Computed values

rhombohedral BeCd₂Zn₅S₈ (space group R3m) / MACE-MPA-0 (machine-learned potential) (remark: without LO-TO splitting) / highest Γ-point phonon frequency: 538 cm^-1
α-SnS (space group Pnma), -1.2% biaxial strain in the (010) plane / r2SCAN (remark: without LO-TO splitting) / highest Γ-point phonon frequency: 295 cm^-1
monoclinic KSnBrI₂ (space group P2₁/m) / optB88-vdW (remark: without LO-TO splitting) / highest Γ-point phonon frequency: 186 cm^-1
MnTiF6 (space group Fm-3m) / AM05 (remark: without LO-TO splitting) / highest Γ-point phonon frequency: 621 cm^-1
SbAl3P4 (space group P3m1) / PET-OMat-S (machine-learned potential) (remark: without LO-TO splitting) / highest Γ-point phonon frequency: 435 cm^-1
triclinic Ba₄Y₃BiO₁₀ (space group P1) / PBEsol (remark: without LO-TO splitting) / highest Γ-point phonon frequency: 627 cm^-1
BiSb3O8 (space group C2), +3% biaxial strain in the (001) plane / PBEsol (remark: without LO-TO splitting) / highest Γ-point phonon frequency: 718 cm^-1
tetragonal TiPtAg (space group I4mm) / MACE-MPA-0 (machine-learned potential) (remark: without LO-TO splitting) / highest Γ-point phonon frequency: 225 cm^-1
orthorhombic LuTaN₂O (space group Pmc2₁), on the lattice of LaTaN2O / r2SCAN (remark: without LO-TO splitting) / highest Γ-point phonon frequency: 920 cm^-1
Sn2TaS3Te3 (space group P3m1) / rVV10 (remark: without LO-TO splitting) / highest Γ-point phonon frequency: 314 cm^-1
B2 CoGa (space group Pm-3m), +6.75% shear strain between [001] and [110] / AM05 (remark: without LO-TO splitting) / highest Γ-point phonon frequency: 294 cm^-1
orthorhombic HgZn₃STe₃ (space group Amm2) / MACE-MPA-0 (machine-learned potential) (remark: without LO-TO splitting) / highest Γ-point phonon frequency: 246 cm^-1
rhombohedral In₇P₂As₃Sb₂ (space group R3m) / GFN1-xTB (tight binding) (remark: without LO-TO splitting) / highest Γ-point phonon frequency: 333 cm^-1
triclinic InHSe (space group P1̄) / PET-MAD-S 1.6+D3(BJ) (machine-learned potential) (remark: without LO-TO splitting) / highest Γ-point phonon frequency: 4340 cm^-1
rhombohedral BaTiO₃, +0.5% uniaxial strain along [11-20] / PBEsol (remark: without LO-TO splitting) / highest Γ-point phonon frequency: 512 cm^-1; vs expt.: unstrained BaTiO3 (R3m): highest zone-centre phonon 522 cm⁻¹ (single crystal, Raman scattering)
trigonal MoBr₆ (space group P3̄1m), at 3 GPa / r2SCAN+D3(BJ) (remark: without LO-TO splitting) / highest Γ-point phonon frequency: 247 cm^-1